Calculated properties

| Crystal | Space group | System | Method | Remark | Result | experiment |
|---|---|---|---|---|---|---|
| triclinic Ba6Al4(B6O13)(B6O14)(BO3)2 | P-1, #2 | - | HSE06+D3 | - | ΔH_f -2.9 eV per atom | - |
| filled skutterudite CeRu4P12 | - | - | OFR2 | - | ΔH_f -0.7 eV per atom | - |
| Ni2TiSn | Fm-3m | - | DFT-PBE | - | cell parameter a 6.127 Å | a = 6.09 Å (L2_1) |
| Li2GeO3 | Cmc21 | - | PBE+D3 | - | C33 135 GPa; C44 51.5 GPa; C66 36.4 GPa | - |
| wurtzite-derived Zn2PN3 | - | - | r²SCAN+rVV10 | - | cell parameter a 9.305 Å; lattice constant b 5.435 Å; unit-cell edge length c 4.921 Å | a = 9.418, b = 5.44, c = 4.948 Å (powder X-ray diffraction, on the paper's own axes) |
| monoclinic Cs2ZnGe3S8 | P21/c, #14 | - | HSEsol | it relaxed far from the starting structure | computed electronic band gap 3.3 eV | Cs2ZnGe3S8 (phase not stated): band gap 3.32 eV |
| indium phosphide (InP) | - | lattice parameters and atomic positions from r2SCAN+rVV10 | HSE06 with spin-orbit coupling | - | computed E_g (direct) 1.38 eV | band gap 1.35 eV (300 K) |
| rock salt LiCl | - | - | PBE+D3 | - | static relative permittivity 11 | static permittivity 12 (table mostly at 300 K) |
| γ′-Ni3Al | Pm-3m, #221 | - | BLYP | - | incompressibility 160 GPa | bulk modulus 165 GPa (powder, energy-dispersive XRD in diamond anvil cell) |
| monoclinic TlGaSe2 | - | - | r²SCAN+D4 | - | atomic volume 29 Å3/atom | volume 28.00 Å³/atom (diffraction) |
| beta-pyrochlore CsOs2O6 | - | - | LAK | - | cell parameter a 10.239 Å | a = 10.149 Å (β-pyrochlore) |
| wurtzite InN | P63mc | - | revTPSS | - | atomic volume 16 Å3/atom | volume 15.39 Å³/atom (diffraction) |
| rock-salt SmTe | Fm-3m | 4f electrons in the valence, on the r2SCAN+U structure | PBE0 | - | computed electronic band gap 1.5 eV | band gap 0.63 eV (cubic, 4f-5d transition) |
| monoclinic Ba2ZnSi2O7 | C2/c, #15 | - | DFT-PBEsol | - | computed E_g (direct) 4.24 eV | - |
| 3C-SiC | - | lattice parameters and atomic positions from r2SCAN+rVV10 | DFT-r2SCAN | of the electrons alone, at long wavelengths | refractive index 2.55; birefringence 0.000 | refractive index 2.647 (β, at 589 nm); SiC (phase not stated): size of the birefringence 0.043 (visible) |
| rhombohedral Sb2Te3 | R-3m | - | DFT-PBEsol | without LO-TO splitting | highest optical phonon frequency at Γ 165 1/cm | highest zone-centre phonon 165.3 cm⁻¹ (rhombohedral layered tetradymite type, single crystal, 300 K, Raman spectroscopy) |
| Co2FeSi | Fm-3m | - | DFT-r2SCAN | - | cell parameter a 5.596 Å | a = 5.658 Å (L2_1) |
| sillenite Bi12SiO20 | - | - | r²SCAN+D4 | - | computed electronic band gap 2.9 eV | band gap 3.4 eV (80 K, photocurrent excitation) |
| Ruddlesden-Popper Ba3Zr2S7 | P42/mnm, #136 | - | rev-vdW-DF2 | - | ΔH_f -2.0 eV per atom | - |
| zinc blende ZnS | F-43m, #216 | - | PBE+D3 | without LO-TO splitting | highest optical phonon frequency at Γ 278 1/cm | highest zone-centre phonon 277.5 cm⁻¹ (16 K, Raman scattering) |
| cubic Cr | Im-3m, #229 | - | LAK | in its own antiferromagnetic order | magnetic moment 0.0 μ_B/atom | - |
| GdSi | Pnma | - | DFT (LDA) | - | cell parameter a 7.851 Å; lattice constant b 3.793 Å; unit-cell edge length c 5.644 Å | a = 7.973, b = 3.858, c = 5.753 Å (diffraction, on the paper's own axes) |
| tetragonal Na2Ti2As2O | I4/mmm, #139 | - | r²SCAN+rVV10 | - | atomic volume 18 Å3/atom | - |
| CdO | Fm-3m | - | RPBE | the same as without the splitting, since it is a metal in RPBE | highest phonon frequency as q → 0 including the nonanalytic term 207 1/cm | zone-centre LO phonon 65.5 meV |
| trippkeite (CuAs2O4) | - | - | RPBE | it relaxed far from the starting structure; the highest of several in any direction | LO phonon frequency at Γ 720 1/cm | - |
| orthorhombic Ba5(BO3)3F | Pnma, #62 | - | r²SCAN+rVV10 | - | cell parameter a 7.562 Å; lattice constant b 14.706 Å; unit-cell edge length c 10.274 Å | a = 7.608, b = 14.83, c = 10.287 Å (orthorhombic, Sr5(BO3)3F type, Pnma setting, X-ray diffraction, on the paper's own axes) |
| Nb | - | - | revPBE | - | cell parameter a 3.323 Å | a = 3.3 Å (body-centred cubic, 300 K, X-ray diffraction) |
| rhombohedral Ni3TeO6 | R3, #146 | based on the r²SCAN + U crystal structure | G₀W₀@r²SCAN+U | - | computed electronic band gap 3.5 eV | optical gap 2.6 eV (roughly, the onset of strong interband transitions, at 4.2 and 300 K, from optical transmittance, on a single crystal) |
| tetragonal ZrSiO4 | I41/amd, #141 | - | HSE06+D3 | - | ΔH_f -3.3 eV per atom | formation enthalpy -1990 kJ/mol (tetragonal) |
| chalcopyrite ZnGeAs2 | - | at the r2SCAN geometry | r²SCANh | - | computed electronic band gap 1.1 eV | band gap 1.15 eV (chalcopyrite, 300 K) |
| eulytine (Bi4Si3O12) | - | - | r²SCAN+D3 | - | static relative permittivity 16 | static permittivity 13.7 (eulytite, single crystal, 298 K) |
| rock-salt HfC | Fm-3m | - | DFT (LDA) | - | ΔH_f -1.0 eV per atom | formation enthalpy -225.9 kJ/mol (cubic, 298 K) |